PET-OMAD-S (machine-learned potential) gives GaInS2 [R3m] a frequency of the lowest Γ-point optical mode (negative values denote imaginary frequencies) of 57.55 cm⁻¹.

r2SCAN predicts that AlGa3In4P8 [P-4m2, tetragonal] has a frequency of the lowest Γ-point optical mode (negative values denote imaginary frequencies) of 45.49 cm⁻¹, a directionally averaged lattice thermal conductivity κL at 300 K of 38.86 W m-1 K-1, a phonon thermal conductivity κph in the plane normal to c at 300 K of 44.82 W m-1 K-1, a c-axis component of the lattice thermal conductivity tensor at 300 K of 26.96 W m-1 K-1 and an average lattice thermal conductivity of the isotopically pure crystal at 300 K of 39.65 W m-1 K-1.

r2SCAN predicts that GeIn2N4Zn [I-4, tetragonal] has a frequency of the lowest Γ-point optical mode (negative values denote imaginary frequencies) of 135.8 cm⁻¹.

r2SCAN+rVV10 gives ZrSe2 [P63mc] a frequency of the lowest Γ-point optical mode (negative values denote imaginary frequencies) of 19.36 cm⁻¹.

BEEF-vdW gives LiZrRhSi [F-43m] a frequency of the lowest Γ-point optical mode (negative values denote imaginary frequencies) of 206.0 cm⁻¹.

HSE06+D3(BJ) predicts that WMo3S8 [P-6m2] has a frequency of the lowest Γ-point optical mode (negative values denote imaginary frequencies) of 26.37 cm⁻¹.

PET-OMAD-S (machine-learned potential) gives BeCsP [P63/mmc, hexagonal] a frequency of the lowest Γ-point optical mode (negative values denote imaginary frequencies) of 48.00 cm⁻¹, a directionally averaged lattice thermal conductivity κL at 300 K of 17.32 W m-1 K-1, a phonon thermal conductivity κph in the plane normal to c at 300 K of 22.92 W m-1 K-1, a c-axis component of the lattice thermal conductivity tensor at 300 K of 6.125 W m-1 K-1 and an average lattice thermal conductivity of the isotopically pure crystal at 300 K of 17.32 W m-1 K-1.

HSE06 predicts that CoReRhSi [F-43m, cubic] (at the lattice parameters of MnRhCoSi) has a frequency of the lowest Γ-point optical mode (negative values denote imaginary frequencies) of 224.4 cm⁻¹.

PET-OMat-S (machine-learned potential) predicts that AuBi3Ni [P21/m, monoclinic] has a frequency of the lowest Γ-point optical mode (negative values denote imaginary frequencies) of 27.45 cm⁻¹.

rev-vdW-DF2 predicts that PSi [R-3m, rhombohedral] (pressurized to 3 GPa) has a frequency of the lowest Γ-point optical mode (negative values denote imaginary frequencies) of 104.3 cm⁻¹.

r2SCAN predicts that Ge3N4 [P31c] (-1.2% uniaxial strain along [11-20]) has a frequency of the lowest Γ-point optical mode (negative values denote imaginary frequencies) of 117.3 cm⁻¹, a direction-averaged optical dielectric constant of 4.767 and a zero-frequency electronic refractive index (directional average) of 2.183. As measured, unstrained Ge3N4 (Fd-3m) has a refractive index of 2.4 (Brillouin scattering combined with laser ultrasonics).

r2SCAN gives Bi2CsF7 [Cmmm, orthorhombic] (pressurized to 2.5 GPa) a frequency of the lowest Γ-point optical mode (negative values denote imaginary frequencies) of -93.76 cm⁻¹, a direction-averaged optical dielectric constant of 2.776 and a zero-frequency electronic refractive index (directional average) of 1.666.

PET-OMat-S (machine-learned potential) gives AgLi2PS4 [I-42m, tetragonal] ([100], [001] shear strain component = +2.25%) a frequency of the lowest Γ-point optical mode (negative values denote imaginary frequencies) of 51.31 cm⁻¹.

r2SCAN+D3(BJ) gives GeS2 [P42/nmc, tetragonal] a frequency of the lowest Γ-point optical mode (negative values denote imaginary frequencies) of 26.35 cm⁻¹, a directionally averaged lattice thermal conductivity κL at 300 K of 26.07 W m-1 K-1, a phonon thermal conductivity κph in the plane normal to c at 300 K of 38.50 W m-1 K-1, a c-axis component of the lattice thermal conductivity tensor at 300 K of 1.223 W m-1 K-1 and an average lattice thermal conductivity of the isotopically pure crystal at 300 K of 27.63 W m-1 K-1.

PET-OMAD-S (machine-learned potential) predicts that Na2AuH5 [I4mm] has a frequency of the lowest Γ-point optical mode (negative values denote imaginary frequencies) of 115.4 cm⁻¹.

PBEsol predicts that Ag2In3 [P-3m1, trigonal] has a frequency of the lowest Γ-point optical mode (negative values denote imaginary frequencies) of 52.17 cm⁻¹.

HISS gives AsPdRh [P4/nmm, tetragonal] a frequency of the lowest Γ-point optical mode (negative values denote imaginary frequencies) of 58.96 cm⁻¹.

HSE12s gives Pt2Mo-type Ni2V a frequency of the lowest Γ-point optical mode (negative values denote imaginary frequencies) of 175.7 cm⁻¹.

PBEsol predicts that orthorhombic GaLaO3 ([100], [010] shear strain component = +3.6%) has a frequency of the lowest Γ-point optical mode (negative values denote imaginary frequencies) of 58.94 cm⁻¹, a direction-averaged optical dielectric constant of 5.088 and a zero-frequency electronic refractive index (directional average) of 2.256.

PBEsol predicts that K3RbBeAs2 [R3m] (on the lattice of K3RbBeP2) has a frequency of the lowest Γ-point optical mode (negative values denote imaginary frequencies) of 37.90 cm⁻¹.

PBEsol gives Co3Ga2Ge [Cmmm, orthorhombic] ([100], [001] shear strain component = +1.2%) a frequency of the lowest Γ-point optical mode (negative values denote imaginary frequencies) of 97.13 cm⁻¹.

PBEsol gives ordered Ga0.2Al0.8P [I-4, tetragonal] ((110) plane strained biaxially by -0.5%) a frequency of the lowest Γ-point optical mode (negative values denote imaginary frequencies) of 130.7 cm⁻¹, a direction-averaged optical dielectric constant of 8.719 and a zero-frequency electronic refractive index (directional average) of 2.953.

AM05 gives V3Zn [P4/mmm, tetragonal] a frequency of the lowest Γ-point optical mode (negative values denote imaginary frequencies) of 180.9 cm⁻¹.

BEEF-vdW predicts that Ag2AuIn [I-4m2, tetragonal] has a frequency of the lowest Γ-point optical mode (negative values denote imaginary frequencies) of 72.06 cm⁻¹.

SevenNet-l3i5 (machine-learned potential) gives Ba3La4S9 [R3] a frequency of the lowest Γ-point optical mode (negative values denote imaginary frequencies) of 48.76 cm⁻¹.

HSE03 predicts that TaCo2B2 [I4/mmm] (-0.75% biaxial strain in the (110) plane) has a frequency of the lowest Γ-point optical mode (negative values denote imaginary frequencies) of 154.1 cm⁻¹.

PBEsol predicts that NiPdSn [I4/mmm, tetragonal] has a frequency of the lowest Γ-point optical mode (negative values denote imaginary frequencies) of 77.61 cm⁻¹.

PET-OMat-S (machine-learned potential) predicts that NiCuIn4 [P4/mmm] (on the lattice of NiAgIn4) has a frequency of the lowest Γ-point optical mode (negative values denote imaginary frequencies) of 39.29 cm⁻¹.

PBEsol predicts that Al2O3 [P63/mmc] (at 8 GPa) has a frequency of the lowest Γ-point optical mode (negative values denote imaginary frequencies) of 158.6 cm⁻¹, a directionally averaged lattice thermal conductivity κL at 300 K of 22.71 W m-1 K-1, a phonon thermal conductivity κph in the plane normal to c at 300 K of 22.08 W m-1 K-1, a c-axis component of the lattice thermal conductivity tensor at 300 K of 23.98 W m-1 K-1 and an average lattice thermal conductivity of the isotopically pure crystal at 300 K of 22.74 W m-1 K-1. In the lab, Al2O3 (corundum, R-3c) at ambient pressure shows a thermal conductivity of 0.3 W/(cm K) (in the basal plane, 298 K). In the lab, Al2O3 (phase not stated) at ambient pressure shows a thermal conductivity of 40 W/(m K) (single crystal, 300 K). In the lab, Al2O3 (sapphire, R-3c) at ambient pressure shows a thermal conductivity of 35 W/(m K) (single crystal, along c, 311 K, high vacuum apparatus).

LDA gives TaNi2Si2 [I4/mmm] a frequency of the lowest Γ-point optical mode (negative values denote imaginary frequencies) of 137.2 cm⁻¹.

HSE06 predicts that Li2NaRh3Sn3Zr3 [Imm2, orthorhombic] (pressurized to 9 GPa) has a frequency of the lowest Γ-point optical mode (negative values denote imaginary frequencies) of 111.1 cm⁻¹.

r2SCAN predicts that NiAg5 [Cmmm] (+1.5% biaxial strain in the (001) plane) has a frequency of the lowest Γ-point optical mode (negative values denote imaginary frequencies) of 83.28 cm⁻¹.